- ordered Hf0.5Zr0.5S2 in I-4m2: DFT (PBEsol) C33 45.46 GPa, C44 21.17 GPa, Poisson's ratio (Voigt–Reuss–Hill average) 0.251, polycrystalline longitudinal sound velocity 4.609 km/s, S-wave velocity of the polycrystalline material 2.656 km/s, Debye temperature (elastic) 309.6 K
- TiN in P63/mmc: DFT (PBEsol) C33 653.8 GPa, C44 93.84 GPa, Poisson's ratio (Voigt–Reuss–Hill average) 0.275, polycrystalline longitudinal sound velocity 9.538 km/s, S-wave velocity of the polycrystalline material 5.315 km/s, Debye temperature (elastic) 837.8 K [experimental value: TiN (B1, Fm-3m): Debye temperature = 636 K (calorimetric, computed per mole of metal atoms, not per mole of all atoms, low-temperature specific heat); TiN (Fm-3m): Poisson's ratio = 0.25, longitudinal speed of sound = 9.4 km/s (Brillouin scattering), transverse speed of sound = 5.72 km/s (Brillouin scattering)]
- ordered Ge0.8Si0.2 in R-3m: DFT (PBEsol) C33 158.9 GPa, C44 47.11 GPa, Poisson's ratio (Voigt–Reuss–Hill average) 0.210, Vickers hardness (empirical model) 7.932 GPa, polycrystalline longitudinal sound velocity 5.479 km/s, S-wave velocity of the polycrystalline material 3.318 km/s
- CdI2-type HfSe2: PBE+D3(BJ) C33 46.43 GPa, C44 14.31 GPa, Poisson's ratio (Voigt–Reuss–Hill average) 0.204
- CdGe2Br6 in P-3m1: rVV10 C33 27.66 GPa, C44 6.55 GPa, Poisson's ratio (Voigt–Reuss–Hill average) 0.304
- quartz-type GeO2: PBE+D3(BJ) C33 115.0 GPa, C44 33.70 GPa, Poisson's ratio (Voigt–Reuss–Hill average) 0.241, polycrystalline longitudinal sound velocity 4.339 km/s, S-wave velocity of the polycrystalline material 2.534 km/s, Debye temperature (elastic) 351.0 K [experimental value: C33 = 118 GPa (single crystal, Brillouin scattering), C44 = 37 GPa (single crystal, Brillouin scattering), longitudinal speed of sound = 4.1 km/s (α-quartz, polycrystal), transverse speed of sound = 2.55 km/s (α-quartz, polycrystal); GeO2 (amorphous): Poisson's ratio = 0.21; GeO2 (rutile, P42/mnm): Debye temperature = 773.3 K (293 K, from elastic constants, Hill average of single-crystal elastic constants, ultrasonic pulse)]
- RuTiO4 in P-421m: DFT (PBE) C33 311.0 GPa, C44 112.1 GPa
- ZrOS in P3m1: rev-vdW-DF2 C33 35.15 GPa, C44 12.23 GPa, harmonic average of the effective mass of holes over crystal directions 0.481 m₀
- K2BaS2 in P-3m1: DFT (r2SCAN) C33 37.20 GPa, C44 16.26 GPa, Poisson's ratio (Voigt–Reuss–Hill average) 0.291, polycrystalline longitudinal sound velocity 4.076 km/s, S-wave velocity of the polycrystalline material 2.214 km/s, Debye temperature (elastic) 229.9 K
- Cd2SSe in P-4m2: DFT (PBEsol) C33 69.75 GPa, C44 23.97 GPa, Poisson's ratio (Voigt–Reuss–Hill average) 0.369, polycrystalline longitudinal sound velocity 3.871 km/s, S-wave velocity of the polycrystalline material 1.766 km/s, Debye temperature (elastic) 199.4 K
- B2AsSb in P-4m2: PBE+D3(BJ) C33 228.0 GPa, C44 123.2 GPa, Poisson's ratio (Voigt–Reuss–Hill average) 0.153, Vickers hardness (empirical model) 15.79 GPa, polycrystalline longitudinal sound velocity 6.645 km/s, S-wave velocity of the polycrystalline material 4.252 km/s
- MoTaS4 in P-6m2: PBE+D3(BJ) C33 66.51 GPa, C44 13.40 GPa